Task: estimate the PBEsol result for double perovskite Ba2MnMoO6.
Answer: magnetization M 0.45 μB/atom

Task: estimate the PBEsol result for ReMoO6 (space group P4/mmm, tetragonal).
Answer: density of states N(E) averaged over approximately EF ± 0.2 eV 0.159 states/eV per atom

Q: What does EAM (force field) give for AgNi2Al (space group F-43m) (at 6 GPa)?
A: The atomic volume is 13.4 Å³ per atom.

Q: What does PBEsol give for Pt2Al9 (space group P2_1/c, monoclinic) (+0.75% biaxial strain in the (001) plane)?
A: The atomic volume is 16.4 Å³ per atom.

Task: estimate the HSE06 result for ScCrFeCoO6 (space group R3) (+0.75% shear strain between [1-100] and [0001]).
Answer: magnetization M 0.80 μB/atom

Task: estimate the LDA result for a 2D form of ordered HfTe0.5Se0.5S (+1.5% biaxial strain in its plane).
Answer: conduction-band effective mass 0.42 m_0

Q: What does PBE give for ordered AlP0.5Sb0.5 (space group R3m, rhombohedral) (on the lattice of Al2PAs)?
A: The wavenumber of the lowest-lying optical phonon at the Brillouin zone centre (negative if imaginary) is 46.47 cm-1.

Q: What does r2SCAN give for ordered Mg0.5Zn0.5O (space group P3m1, trigonal)?
A: The atomic volume is 11.8 Å³ per atom.

Task: estimate the MACE-MPA-0 (machine-learned potential) result for CaTiO2Te (space group P4/mmm).
Answer: K0 78 GPa

Q: What does WC give for cubic CaVO3 (space group Pm-3m)?
A: The density of states N(E) averaged over approximately EF ± 0.2 eV is 0.320 states/eV per atom.

Q: What does PBEsol give for NaYZr2O6 (space group Pmm2)?
A: The theoretical bandgap energy is 3.46 eV.

Q: What does PBE give for zinc zirconate (space group R3c, rhombohedral)?
A: The crystallographic density Dx is 5.686 g/cm3, the ⟨dNN⟩ is 2.027 Å, the lattice constant a is 5.340 Å and the lattice parameter c is 14.52 Å.

Q: What does PBEsol give for WAs (space group P6_3mc, hexagonal)?
A: The formation energy from the elements is 0.41 eV/atom.

Task: estimate the SevenNet-l3i5 (machine-learned potential) result for ordered Zr0.25Ti0.75Si (space group Pmmm, orthorhombic) (remark: without LO-TO splitting).
Answer: highest optical phonon frequency at Γ 345 cm-1

Task: estimate the PBE result for CoZr3Ni2Si3 (space group P3m1, trigonal) (-3% biaxial strain in the (0001) plane, other dimensions held).
Answer: density of states N(E) averaged over approximately EF ± 0.2 eV 0.519 states/eV per atom, strain energy 31.17 meV/atom and mean biaxial stress (tension positive) -10.53 GPa

Q: What does PBE give for NbSi5C6 (space group P3m1, trigonal)?
A: The density of states N(E) averaged over approximately EF ± 0.4 eV is 0.200 states/eV per atom.

Task: estimate the MACE-MPA-0 (machine-learned potential) result for Ru2PbSi (space group P21) (remark: without LO-TO splitting).
Answer: highest optical phonon frequency at Γ 375 cm-1

Q: What does HSE06@PBE give for Ga5AlP6 (space group P3m1) (+1% biaxial strain in the (0001) plane)?
A: The theoretical bandgap energy is 1.96 eV.

Experiment gives CsH (Fm-3m) a volume of 32.40 Å³/atom (diffraction).
Task: estimate the r2SCAN result for rock-salt cesium hydride.
Answer: atomic volume 32.5 Å³ per atom

Experimentally, NaNbO3 (Pbcm) has a band gap of 3.28 eV (approximate).
Task: estimate the r2SCAN result for N-phase sodium niobate.
Answer: theoretical bandgap energy 3.32 eV

Task: estimate the r2SCAN result for LaThRu6B4 (space group P6/mmm) (-2% biaxial strain in the (10-10) plane).
Answer: lattice parameter c 5.987 Å, crystallographic density Dx 10.69 g/cm3, ⟨dNN⟩ 2.321 Å, minimum first-shell coordination distance d_min of Ru 2.184 Å, longest Ru–X distance (X = first-shell neighbor) 2.198 Å and relative change in the (10-10) interplanar spacing 1.729 %

Q: What does BLYP give for WCoSi (space group P3_112, trigonal)?
A: The density of states N(E) averaged over approximately EF ± 0.2 eV is 0.841 states/eV per atom.

When unstrained CrO3 (Ama2) is measured, the band gap is 2.0 eV.
Task: estimate the PBE+D3(BJ) result for chromium trioxide (space group Ama2, orthorhombic) (+1.6% biaxial strain in the (010) plane, other dimensions held).
Answer: theoretical direct gap Eg,dir 2.059 eV

Q: What does LDA give for BiSbTe3 (space group C2/m, monoclinic) (C2/m order with 67% unlike pairs) (remark: doubtful: it includes the strain energy of another functional's geometry)?
A: The formation energy from the elements is -0.16 eV/atom.